Computed values

Formula, Symmetry, Case, measured, Theory, Remark, Result
zirconium germanate, #65, -2.25% biaxial strain in the (010) plane, -, revM11, -, computed smallest direct gap 9.203 eV
fct CoPt, -, +1.2% uniaxial strain along [110], "CoPt (P4/mmm): ordered moment 1.7 μB (for Co, on a powder)", LAK, -, "density of states within about 0.2 eV of the Fermi level 0.761 states/eV per atom; mean Fermi velocity 4.596 10⁵ m/s; spin polarisation near the Fermi level -64.02 %; largest spin moment on one atom 2.290 μB; energy relative to the unstrained cell -0.958 meV/atom; uniaxial stress, positive in tension -0.663 GPa"
Ag1 Al1 Co2, #156, +1% uniaxial strain along [1-100], -, r²SCAN+rVV10, -, density of states within about 0.2 eV of the Fermi level 0.435 states/eV per atom; mean Fermi velocity 4.267 10⁵ m/s; spin polarisation near the Fermi level -35.61 %; largest spin moment on one atom 2.088 μB
silver(I) selenide, #164, -, -, HSE06 hybrid DFT, without LO-TO splitting, highest zone-center phonon 105 cm-1
Pb2 S3 Sn2 Te1, #47, -, -, DFT-LDA, -, formation energy -0.44 eV/atom
B-tantala, #15, -1.5% biaxial strain in the (001) plane, "unstrained Ta2O5 (phase not stated): electronic permittivity 4.84 (refractive index squared), refractive index 2.24 (single crystal, at 514.5 nm)", N12, -, mean electronic relative permittivity 5.506; long-wavelength refractive index (mean over directions) 2.346
α-arsenic tritelluride, #12, +2% biaxial strain in the (001) plane, -, r²SCAN+D3(BJ), -, lowest optical phonon at the zone centre (negative if imaginary) 39.02 cm⁻¹
body-centered cubic tantalum metal, -, -, "band gap 0 eV (a metal, no gap)", HSE06 hybrid DFT, -, computed band gap 0.00 eV